DFT results

With hybrid DFT (HSE06), we obtain for Cu<sub>4</sub>Ni<sub>2</sub>SiGeO<sub>10</sub> in Cm a largest spin moment on one atom of 1.735 μB.

Calculations on Mo2VSe2Te4 in P3m1 (+1% biaxial strain in the (0001) plane) with revTPSS yield a largest spin moment on one atom of 1.129 μB.

With LAK, we obtain for Pb<sub>2</sub>FeBiO<sub>6</sub> in Fm-3m a largest spin moment on one atom of 4.122 μB.

With rVV10, we obtain for Ge<sub>2</sub>Cu<sub>3</sub>ZnO<sub>6</sub> in P4mm (remark: doubtful) a largest spin moment on one atom of 0.154 μB.

Calculations on Sr<sub>2</sub>ScFe<sub>3</sub>O<sub>9</sub> in P-3m1 with hybrid DFT (HSE06) yield a largest spin moment on one atom of 3.930 μB.

With r²SCAN+rVV10, we obtain for W<sub>2</sub>MoVTe<sub>8</sub> in P3m1 (-0.75% (0001) biaxial strain) a largest spin moment on one atom of 1.191 μB, an energy relative to the unstrained cell of 1.430 meV/atom and a mean in-plane stress, positive in tension of -1.156 GPa.

With r²SCAN+SOC, we obtain for NaCrS2 in P-3m1 a largest spin moment on one atom of 3.065 μB and a largest orbital moment on one atom, in size of 0.017 μB. As measured, NaCrS2 (O3-type layered, rhombohedral, R-3m) has an ordered moment of 3 μB (for Cr, quoted experimental value).

Calculations on alpha-MnMoO4-type CrVO<sub>4</sub> (under 1.5 GPa pressure) with hybrid DFT (HSE06) yield a largest spin moment on one atom of 2.820 μB. When CrVO4 (CrVO4 type, Cmcm) at ambient pressure is measured, the ordered moment is 2.1 μB (for Cr, neutron diffraction).

Calculations on ZnCrO<sub>2</sub> in Cmmm with DFT-PBEsol (remark: doubtful: the result may have an error that comes from the set-up or the analysis) yield a largest spin moment on one atom of 3.011 μB.

Calculations on BaRuO<sub>4</sub> in I4<sub>1</sub>/a (in the CaRuO<sub>4</sub> lattice) with hybrid DFT (HSE06) yield a largest spin moment on one atom of 1.122 μB.

With HSE06+D3(BJ), we obtain for TiVSn2S8 in P-3m1 a largest spin moment on one atom of 1.149 μB.

Calculations on CaV<sub>2</sub>O<sub>5</sub> in Pmmn with DFT (r2SCAN) (remark: not the ground state) yield a largest spin moment on one atom of 1.005 μB.

Calculations on LaCrH<sub>6</sub> in R-3m with r²SCANh yield a largest spin moment on one atom of 2.218 μB.

With DFT-PBEsol, we obtain for Y6FeO12 in R-3 (remark: doubtful: two programs disagree under PBEsol) a largest spin moment on one atom of 2.425 μB.

With DFT (r2SCAN), we obtain for NpH<sub>3</sub> in P-3m1 (+3.6% (0001) biaxial strain) (remark: doubtful: the result may have an error that comes from the set-up or the analysis) a largest spin moment on one atom of 3.066 μB.

With DFT-PBEsol, we obtain for Pd9NiAg2 in P4/mmm (-3% biaxial strain in the (001) plane) (remark: doubtful: the k-mesh, or the interpolation on it, may be too coarse) a largest spin moment on one atom of 0.750 μB.

With hybrid DFT (HSE06), we obtain for Y<sub>2</sub>Mo<sub>2</sub>O<sub>7</sub> in Fd-3m a largest spin moment on one atom of 1.802 μB.

With DFT (LDA), we obtain for CoAg<sub>3</sub>Cu<sub>2</sub> in C2/m (spin spiral, turn angle 120°) a largest spin moment on one atom of 1.445 μB.

With DFT-PBEsol, we obtain for EuAgTeF in P4/nmm (-1.5% axial strain in the [110] direction) a largest spin moment on one atom of 6.635 μB, an energy relative to the unstrained cell of 1.037 meV/atom and a uniaxial stress, positive in tension of -0.992 GPa.

Calculations on Ba<sub>2</sub>PrRuO<sub>6</sub> in P4/mmm (+3% axial strain in the [100] direction) with DFT-PBEsol yield a largest spin moment on one atom of 1.146 μB. In experiments on unstrained Ba2PrRuO6 (P21/c), the ordered moment is 2.2 μB (powder, for Pr, 7 K, neutron diffraction).

With hybrid DFT (HSE06), we obtain for RbTiBr<sub>3</sub> in P6<sub>3</sub>/mmc (-2.4% biaxial strain parallel to (11-20), zero out-of-plane strain) (remark: doubtful: the k-mesh, or the interpolation on it, may be too coarse) a largest spin moment on one atom of 0.755 μB.

With hybrid DFT (HSE06), we obtain for CrSe in Cmcm a largest spin moment on one atom of 3.861 μB. Experiment gives CrSe (phase not stated) an ordered moment of 2.9 μB (for Cr, in the basal plane, only the component perpendicular to c; non-collinear umbrella structure, total moment is larger, neutron diffraction).

Calculations on Co<sub>2</sub>NiMoO<sub>6</sub> in R3 with DFT (r2SCAN) (remark: doubtful: the run may have ended in a false, metastable or unconverged electronic or spin state) yield a largest spin moment on one atom of 2.525 μB.

Calculations on Sr<sub>2</sub>FeCuO<sub>4</sub> in C2/m (under 1.5 GPa pressure) with DFT (r2SCAN) yield a largest spin moment on one atom of 2.581 μB.

With PBEsol+SOC, we obtain for Na<sub>2</sub>AuCoO<sub>4</sub> in Pm a largest spin moment on one atom of 1.490 μB and a largest orbital moment on one atom, in size of 0.141 μB.

With DFT-PBEsol, we obtain for Sr<sub>3</sub>LaRuZnO<sub>8</sub> in Amm2 (+1.6% biaxial strain parallel to (100), zero out-of-plane strain) a largest spin moment on one atom of 1.419 μB, an energy relative to the unstrained cell of 5.718 meV/atom and a mean in-plane stress, positive in tension of 4.365 GPa.

Calculations on Fe2P2O7 in C2/m (+1% uniaxial strain along [010]) with TPSS yield a largest spin moment on one atom of 3.627 μB.

Calculations on V<sub>2</sub>CoMg in F-43m with DFT-PBEsol (remark: doubtful: a reported test of magnetic order or of stability may not show what is said of it) yield a largest spin moment on one atom of 1.923 μB.

With BEEF-vdW, we obtain for Cd<sub>2</sub>CoC<sub>10</sub>N<sub>4</sub>O<sub>8</sub>H<sub>14</sub>Cl<sub>4</sub> in P-1 a largest spin moment on one atom of 2.632 μB.

With DFT (r2SCAN), we obtain for CaMnSb<sub>2</sub> in P4/nmm (+1.5% (001) biaxial strain) a largest spin moment on one atom of 4.096 μB, an energy relative to the unstrained cell of 4.191 meV/atom and a mean in-plane stress, positive in tension of 1.649 GPa.

With TASK, we obtain for Cs<sub>2</sub>RbMnO<sub>4</sub> in Imm2 (spin-parallel state) a largest spin moment on one atom of 1.932 μB.

Calculations on ZrCrNi4Te6 in Pm (on the lattice of ZrTiNi4Te6) with hybrid DFT (HSE06) (remark: doubtful) yield a largest spin moment on one atom of 3.448 μB.